When FeCoNi2 (R-3m) is calculated with DFT (PBEsol), the formation energy is 0.01 eV/atom.
When WTi3Si4 (Pm) (+1% uniaxial strain along [100], other dimensions held) is calculated with PW91, the density of states within about 0.2 eV of the Fermi level is 0.562 states/eV per atom.
When Pb4S3Se (R-3m) (-0.8% uniaxial strain along [0001]) is calculated with DFT-LDA, the energy relative to the unstrained cell is 0.228 meV/atom and the uniaxial stress, positive in tension is -0.408 GPa.
When Zn2SiGeP4 (Pc) (+3.6% biaxial strain in the (010) plane) is calculated with DFT (r2SCAN), the lattice constant a is 6.474 Å, the lattice constant b is 6.405 Å, the lattice constant c is 10.21 Å, the density is 3.606 g/cm³, the mean distance to the nearest neighbour is 2.310 Å and the shortest distance from Ge to its first shell of neighbours is 2.338 Å.
When Al5GaAs4Sb2 (P1) is calculated with DFT-LDA, the theoretical smallest direct gap is 0.774 eV.
When LiCo3O6 (C2/m) is calculated with vdW-DF-C09, the theoretical band gap is 0.00 eV.
We ran DFT (PBEsol) on MgZn3O4 (Cm) (+3.6% shear strain between [010] and [100]) and found that its theoretical band gap is 1.19 eV. Experimentally, MgZn3O4 (alloy, P63mc) has a band gap of 3.83 eV (film, optical absorption).
We ran DFT (PBEsol) on manganese chromite (I41md) (+3% biaxial strain in the (100) plane, other dimensions held) (remark: doubtful) and found that its energy relative to the unstrained cell is 21.34 meV/atom.
When HfZrNbS6 (P3m1) (+1.2% biaxial strain in the (0001) plane) is calculated with PBE+D3(BJ), the strain normal to the (0001) plane is -0.426 %.
When Cs2SnBrClI4 (I4mm) is calculated with DFT (PBEsol) (remark: doubtful: the gap is so narrow that the bands may be inverted), the hole mass (harmonic mean over directions) is 0.710 m_e.
We ran DFT (PBEsol) on Cs2Sn2Cl3Br3 (Pmm2) (remark: doubtful: the result may have an error that comes from the set-up or the analysis) and found that its electron effective mass is 0.22 m_e.
When Zr12Mn5Bi (Immm) is calculated with DFT (PBE), the magnetic moment is 0.02 μB/atom.
When HfGe2Si3N8 (Pm) (+0.8% biaxial strain in the (100) plane) is calculated with MACE-MPA-0 (machine-learned potential), the energy relative to the unstrained cell is 1.344 meV/atom and the mean in-plane stress, positive in tension is 2.156 GPa.
When lithium bismuthide (P63/mmc) is calculated with HSE06@PBE, the theoretical smallest direct gap is 1.420 eV.
We ran HSE06@PBE on boron phosphate (P1) and found that its theoretical smallest direct gap is 7.724 eV.
We ran PET-OMAD-S (machine-learned potential) on Au2In3Sn (R3m) (+1% uniaxial strain along [1-100]) and found that its energy relative to the unstrained cell is 0.231 meV/atom and its uniaxial stress, positive in tension is 0.326 GPa.
We ran DFT (PBE) on D022 titanium trialuminide (I4/mmm) (remark: without LO-TO splitting) and found that its highest zone-center phonon is 347 cm-1.
When ordered In0.75Ga0.25N (Pm) (+2% biaxial strain in the (001) plane) is calculated with DFT (PBE), the longest distance from Ga to its first shell of neighbours is 2.085 Å and the strain normal to the (001) plane is -1.549 %.
We ran DFT (PBEsol) on W4Mo3 (C2/m) and found that its shortest distance from W to its first shell of neighbours is 2.721 Å and its longest distance from W to its first shell of neighbours is 2.729 Å.
When FePtNi3 (I4mm) (+2% biaxial strain in the (001) plane) is calculated with DFT (PBEsol), the theoretical band gap is 0.00 eV.
When NaBaIn2GaP4 (P-42m) (-3% uniaxial strain along [001]) is calculated with DFT (PBE), the lattice constant a is 6.566 Å, the lattice constant c is 5.907 Å, the density is 3.805 g/cm³, the mean distance to the nearest neighbour is 2.633 Å, the shortest distance from Na to its first shell of neighbours is 2.566 Å and the longest distance from Na to its first shell of neighbours is 2.566 Å.
We ran r²SCAN+SOC on ordered Sn0.5Si0.5C (P-4m2) and found that its theoretical smallest direct gap is 2.337 eV.
When ordered Sn0.1Ge0.7Si0.2 (R3m) (-2% biaxial strain in the (0001) plane) is calculated with PET-MAD-S 1.6 (machine-learned potential), the volume is 22.8 Å³/atom.
We ran DFT (PBE) on a 2D form of ordered Hf0.75Ti0.25S2 (+1% biaxial strain in its plane) and found that its electron affinity is 5.57 eV.